Simulation summary

tetrataenite (NiFe) (+3% (100) biaxial strain) was studied in r2SCAN, where its net magnetization equals 1.75 μB/atom. Measurements on unstrained Fe0.5Ni0.5 (alloy, Fm-3m) find a saturation moment per atom of 1.56 μB (single crystal, 300 K, disordered, volume magnetization).

Within WC, FeNiB (space group Ima2) (+1.2% (001) biaxial strain) is found to have a net magnetization of 0.69 μB/atom.

A 2D form of VHfS2Se2 was studied in LDA, where its net magnetization equals 0.18 μB/atom.

Mn2PtNi5 (space group Cmmm) (+1% axial strain in the [100] direction) was studied in PBEsol, where its net magnetization equals 1.16 μB/atom.

Pd2MgNiO4 (space group C2/m) was studied in r2SCAN, where its net magnetization equals 0.03 μB/atom.

Within WC, Fe2Ni3 (space group P-3m1) is found to have a net magnetization of 1.41 μB/atom. In the lab, Fe0.4Ni0.6 (alloy, Fm-3m) shows a saturation moment per atom of 1.5 μB (magnetisation).

Within HSE06, 4H-BaMnO3 (space group P63/mmc) (+3% biaxial strain in the (11-20) plane) (remark: not the ground state) is found to have a net magnetization of 0.60 μB/atom.

Within PBE, LiVF4 (space group I41md) (+1.2% biaxial strain in the (100) plane) is found to have a net magnetization of 0.33 μB/atom.